We ran PBEsol on orthorhombic Li₂La₂GaSi₂ in Cmc2₁ and found that its calculated band gap is 0.00 eV.

We ran PBEsol on Be3ZnO4 in Amm2 and found that its calculated lowest direct bandgap is 3.429 eV.

When ZnSiO3 in C2/m (+3% uniaxial strain along [010]) is calculated with HSE06@PBE, the calculated band gap is 4.45 eV.

We ran PBE on tetragonal SrCu₂O₂ in I4₁/amd (ε_biax = +3% in the (001) plane) and found that its unit-cell parameter a is 5.711 angstrom, its c-axis lattice parameter is 9.683 angstrom, its density is 5.189 g/cc, its mean nearest-neighbor separation is 1.978 angstrom, its distance from copper to the closest atom in its first coordination shell is 1.864 angstrom and its d_max from Cu to its first coordination shell is 1.864 angstrom. Experiment gives unstrained SrCu2O2 (I41/amd) a = 5.48, c = 9.82 Å and a density of 5.51 g/cm³ (single crystal, direct density measurement).

When a 2D sheet of InS (at the lattice parameters of InSe) is calculated with HSE06@PBE, the calculated lowest direct bandgap is 1.765 eV.

We ran PBE on orthorhombic HfWS₄ in Cmmm (under 1 GPa pressure) and found that its DOS within ~0.2 eV of E_F is 0.711 states/eV per atom.

We ran PBEsol on FeWSn2 in P21 and found that its DOS within ~0.2 eV of E_F is 0.790 states/eV per atom, its spin polarization P close to the Fermi level is -49.08 % and its largest atomic spin magnetic moment is 2.091 μ_B.

We ran PBE on cubic Li₈S₃O in Pm-3m and found that its average electron effective mass is 0.47 m0.

When trigonal HgMg₃S₃Se in P3m1 is calculated with GW (G₀W₀@PBE), the calculated band gap is 2.15 eV.

We ran rev-vdW-DF2 on orthorhombic Cu₂SeBr₂ in Pmmm (under 4 GPa pressure) (remark: doubtful: it relaxed to a cell whose proportions differ from the given one's by over 8%) and found that its volume is 22.2 Å^3/atom.

When Hf2CoPt3Si4 in C222 is calculated with PBE, the density is 11.99 g/cc, the mean nearest-neighbor separation is 2.445 angstrom, the unit-cell parameter a is 5.541 angstrom, the unit-cell parameter b is 10.06 angstrom, the c-axis lattice parameter is 5.535 angstrom and the mean bond length between the Pt site and its 4 nearest neighbours is 2.431 angstrom.

We ran rSCAN on orthorhombic WVO₄ in Immm and found that its net magnetization is 0.01 μB per atom.

When Ti in Im-3m is calculated with PBE, the DOS within ~0.2 eV of E_F is 2.317 states/eV per atom, the Fermi velocity averaged over the Fermi surface is 2.932 10⁵ m/s and the energy relative to the face-centred cubic (fcc) structure is 54.44 meV/atom.

When triclinic CuMnO₂ in P-1 ((100) plane strained biaxially by +2.4%, remaining dimensions unchanged) is calculated with vdW-DF-cx, the m_h* (harmonic average over directions) is 2.139 m0, the largest atomic spin magnetic moment is 3.536 μ_B, the strain energy is 12.87 meV/atom and the mean in-plane normal stress in the tension-positive convention is 7.326 GPa. As measured, unstrained CuMnO2 (triclinic, magnetically ordered, P-1) has an ordered moment of 3.05 μB (powder, for Mn, earlier neutron diffraction).

We ran PBEsol on Y2TiAlO6 in Fm-3m (remark: doubtful) and found that its DOS within ~0.2 eV of E_F is 0.409 states/eV per atom.

When monoclinic MgZnW₂O₈ in P2 (ε_biax = +1% in the (001) plane) is calculated with PBE, the d_max from W to its first coordination shell is 2.167 angstrom and the strain along the (001) plane normal is -0.714 %.

We ran PBE on Ni3Ru in R-3m and found that its volume is 11.8 Å^3/atom.

We ran PBE+D3(BJ) on GaS in P-6m2 (+3% biaxial strain in the (0001) plane) and found that its calculated band gap is 0.92 eV. Experimentally, unstrained GaS (phase not stated) has a band gap of 2.5 eV (indirect, bulk).

We ran r²SCAN on ZnSnN2 in R3m (-1% biaxial strain in the (0001) plane) and found that its unit-cell parameter a is 3.357 angstrom, its c-axis lattice parameter is 16.53 angstrom, its density is 6.549 g/cc, its mean nearest-neighbor separation is 2.038 angstrom, its distance from zinc to the closest atom in its first coordination shell is 2.020 angstrom and its d_max from Zn to its first coordination shell is 2.106 angstrom.

When rhombohedral Nb₂W₂Mo₃ in R3m is calculated with PET-OMat-S (machine-learned potential), the second-order elastic constant C11 is 294.9 GPa, the second-order elastic constant C12 is 186.3 GPa, the second-order elastic constant C13 is 169.1 GPa, the second-order elastic constant C33 is 356.1 GPa and the second-order elastic constant C44 is -0.94 GPa.

We ran LDA on orthorhombic Co₂PtNi in Cmmm (remark: doubtful: it includes the strain energy of another functional's geometry) and found that its ΔH_f is 0.01 eV per atom.

We ran BLYP on tetragonal Sr₂ZrNbO₆ in P4/mmm and found that its volume is 14.4 Å^3/atom.

When orthorhombic BaSrF₂Cl₂ in Imma (uniaxially strained by +1.5% along [001]) is calculated with HSE06@PBE, the calculated lowest direct bandgap is 7.083 eV.

We ran PW91 on LaYCo4Au4As4 in Pm (+2% uniaxial strain along [100]) and found that its DOS within ~0.4 eV of E_F is 0.745 states/eV per atom, its spin polarization P close to the Fermi level is -26.06 % and its largest atomic spin magnetic moment is 0.726 μ_B.

We ran PBE0@PBE on CsKCl2 in Cmcm (on the lattice of CsAgCl2) and found that its calculated band gap is 6.92 eV.

We ran LDA on orthorhombic AlP₃N₄ in Pmm2 and found that its ΔH_f is -0.06 eV per atom.

We ran PBEsol on hexagonal Ta₂Nb₃N₅ in P-6m2 (ε_biax = +1.6% in the (0001) plane) and found that its volume is 10.9 Å^3/atom.

We ran r²SCAN on La3FeAl2O9 in Cmmm (remark: doubtful: the run may have ended in a false, metastable or unconverged electronic or spin state) and found that its DOS within ~0.4 eV of E_F is 0.146 states/eV per atom, its spin polarization P close to the Fermi level is -78.38 % and its largest atomic spin magnetic moment is 1.580 μ_B.

When NaAg2SbTe4 in I-42m is calculated with HSE06@PBE, the calculated lowest direct bandgap is 0.848 eV.

When tetragonal Ba₂HfReO₆ in P4/mmm is calculated with PBEsol, the DOS within ~0.2 eV of E_F is 0.264 states/eV per atom.

When a 2D sheet of WMoS₄ is calculated with r²SCAN, the electron affinity χ is 5.82 eV.

When monoclinic Tl₂ZnTiS₄ in C2/m is calculated with PBE (remark: doubtful), the average electron effective mass is 0.59 m0.